DFT results

HfZr3Sb2P2 (space group P3m1), (11-20) surface, 5.7 Å film by r2SCAN → calculated energy gap 0.00 eV
UCoSn (space group P$\bar{6}$2m, hexagonal) by PBEsol+SOC → calculated energy gap 0.00 eV [measured: band gap 0 eV (ZrNiAl type, a metal, no gap)]
CdZnO$_{2}$ (space group Cmc2$_{1}$, orthorhombic), (010) slab, 12.6 Å thin film by HSEsol → calculated energy gap 1.24 eV
Sr$_{6}$RhSb$_{2}$, (10$\bar{1}$0)-oriented slab, roughly 8 angstroms thick, using the ordered phase's crystallographic axes, outermost strontium atoms replaced by sodium by r2SCAN → calculated energy gap 0.00 eV
Ba$_{6}$Sr$_{8}$Ca (space group R$\bar{3}$, rhombohedral) by sX-LDA → calculated energy gap 0.00 eV
KLiTlSb (space group R3m, rhombohedral) by HSE06 → calculated energy gap 0.61 eV
BaMnFeAs$_{2}$ (space group I$\bar{4}$m2, tetragonal), (100) slab, 7.9 Å thin film by PBEsol+DMFT → calculated energy gap 0.00 eV
Ti3Te4 (space group C2/m), (110) surface, 10.7 Å film by PBEsol → calculated energy gap 0.00 eV
CdGePAs (space group I2$_{1}$2$_{1}$2$_{1}$, orthorhombic) by HSE06 → calculated energy gap 1.06 eV
AlBN$_{2}$ (space group R3m, rhombohedral), (11$\bar{2}$0) slab, 8.5 Å thin film by HSE06 → calculated energy gap 3.77 eV
Ge$_{5}$SSe$_{3}$Te (space group R3m, rhombohedral), (11$\bar{2}$0) slab, 7.9 Å thin film by BLYP → calculated energy gap 0.97 eV
Ba$_{4}$MgCd$_{3}$ (space group Im$\bar{3}$m, cubic) by r2SCAN → calculated energy gap 0.00 eV
manganese disulphide (MnS$_{2}$) (space group P$\bar{3}$m1, trigonal), atomically thin sheet, 1 ML by HSE06 (remark: doubtful) → calculated energy gap 0.63 eV [measured: bulk MnS2 (Pa-3): band gap 2.0 eV (approximate value quoted from Zhou et al.)]
NiAs-type IrSn, (010) slab, 10.3 Å thin film by HSE06 → calculated energy gap 0.00 eV
Zr$_{4}$Co (space group Ibam, orthorhombic) by r2SCAN → calculated energy gap 0.00 eV
Ta$_{4}$Pt$_{4}$SiGe$_{3}$ (space group Cm, monoclinic) by SOGGA → calculated energy gap 0.00 eV
Sb4As2TeS3 (space group Cm) by LDA (remark: doubtful: the gap is so narrow that the bands may be crossed or inverted) → calculated energy gap 0.08 eV
La3BiIn4O12 (space group Pm) by r2SCAN0 → calculated energy gap 5.31 eV
SnAs$_{4}$S$_{7}$ (space group Cm, monoclinic) by LC-ωPBE (remark: doubtful: the k-mesh, or the interpolation on it, may be too coarse) → calculated energy gap 4.84 eV
CaRuPb2O6 (space group P21/c) by r2SCAN → calculated energy gap 0.00 eV
MgCuP (space group P-62m), (10-10) surface, 21.7 Å film by HSE06 → calculated energy gap 0.40 eV
SnP2O6F2 (space group P-3), sheet, 1 layer by HLE17 → calculated energy gap 5.15 eV
K$_{2}$NaSbO$_{4}$ (space group I$\bar{4}$, tetragonal), (100) slab, 6.1 Å thin film by HISS+SOC → calculated energy gap 5.38 eV
In2Al2AsSb3 (space group P3m1), (11-20) surface, 8.8 Å film by HSE06 → calculated energy gap 1.69 eV
Rb$_{2}$MgCl$_{2}$I$_{2}$ (space group I4/mmm, tetragonal), (100) slab, 5.1 Å thin film by r2SCAN+rVV10 → calculated energy gap 4.27 eV
TiTaAl (space group P6$_{3}$/mmc, hexagonal), (10$\bar{1}$0) slab, 15.8 Å thin film by HSE06 → calculated energy gap 0.00 eV
YScCu, (110)-oriented slab, roughly 12 angstroms thick, using the ordered phase's crystallographic axes, outermost copper atoms replaced by palladium by HSE06 → calculated energy gap 0.00 eV
cubic cadmium(II) selenide (space group F$\bar{4}$3m, cubic) by HSE06@PBE → calculated energy gap 1.40 eV [measured: band gap 1.7 eV (zincblende, 300 K)]
WPtAu (space group P4/nmm, tetragonal), (001) slab, 12.3 Å thin film by r2SCAN → calculated energy gap 0.00 eV
Sc$_{5}$Ga$_{2}$N$_{7}$ (space group C2/m, monoclinic) by HSE06 → calculated energy gap 1.76 eV
CsMo$_{3}$Te$_{3}$, (10$\bar{1}$0)-oriented slab, about 9 Å thick, with potassium in place of the outermost cesium by HSE06 → calculated energy gap 0.00 eV
CaLaCuTe$_{3}$ (space group P2$_{1}$/m, monoclinic), (010) slab, 4.3 Å thin film by r2SCAN+rVV10 → calculated energy gap 1.94 eV